Calculated properties

Formula & Space group & System & Theory & Remark & Result & measured \\
\hline
InAl3P4 & P-43m & - & PET-OMat-S (machine-learned potential) & - & average lattice thermal conductivity at room temperature 29.04 W/m-K; direction-averaged lattice contribution to the thermal conductivity at room temperature with every element isotopically pure 29.12 W/m-K & - \\
BN & P-6m2 & - & optB88-vdW & - & calculated E_g (direct) 4.469 eV & BN (hexagonal (h-BN), P63/mmc): smallest direct gap 6.4 eV (film, 300 K, photocurrent spectroscopy) \\
beta-LiAl & - & +2% (001) biaxial strain & r²SCAN & - & V/N 16.3 Å3/atom & - \\
rock-salt RbCl & - & - & GGA-PBEsol & - & arithmetic mean of the Voigt and Reuss shear moduli 8.41 GPa; modulus of elasticity (Hill average) 21.60 GPa; elastic stiffness c11 39.31 GPa; elastic stiffness c12 5.39 GPa; elastic stiffness c44 5.04 GPa; maximum zone-centre phonon frequency ω_max of the modelled cell 123.8 cm^-1 & shear modulus 7.63 GPa (rock salt, 295 K, Hill average from single-crystal stiffnesses, ultrasonic pulse), Young's modulus 19.73 GPa (NaCl structure, polycrystal, 298 K, Voigt-Reuss-Hill average of single-crystal constants, from single-crystal elastic constants), C11 36.1 GPa (single crystal, 300 K), C12 6.2 GPa (single crystal, 300 K), C44 4.8 GPa (rocksalt) \\
Ge3Si & P-4m2 & -1.5% biaxial strain in the (001) plane & GGA-PBEsol & - & calculated energy gap 0.17 eV & - \\
MoWC2 & R-3m & - & GGA-PBEsol & - & electronic DOS in a window of about ±0.2 eV centered on the Fermi energy 0.557 states/eV per atom; mean carrier speed at the Fermi energy 6.387 10⁵ m/s & - \\
rock-salt SrTe & - & under 2 GPa & HSE06@PBE & - & calculated E_g (direct) 3.124 eV & SrTe (Fm-3m) at ambient pressure: smallest direct gap 3.6 eV (optical spectroscopy) \\
rutile SnO2 & P4_2/mnm & - & GGA-PBEsol & without LO-TO splitting & highest-frequency Γ mode without LO–TO splitting 734 cm^-1 & highest zone-centre phonon 777 cm⁻¹ (rutile, single crystal, B2g mode) \\
In2PAs & P-4m2 & - & GW (G0W0 from PBE) & - & calculated E_g (direct) 0.601 eV & - \\
kotulskite (PdTe) & - & - & GGA-PBEsol & - & cell parameter a 4.159 Å; unit cell dimension c 5.613 Å; density ρ 9.242 g/cm^3; average nearest-neighbour interatomic distance 2.781 Å & a = 4.152, c = 5.672 Å (NiAs type, 298 K), density 9.18 g/cm³ (kotulskite, nickeline type) \\
HfTiC2 & P4/mmm & - & LDA & - & ΔE_f -0.90 eV atom⁻¹ & - \\
α-GeTe & R3m & - & PBE0@PBE & - & calculated E_g (direct) 1.561 eV & - \\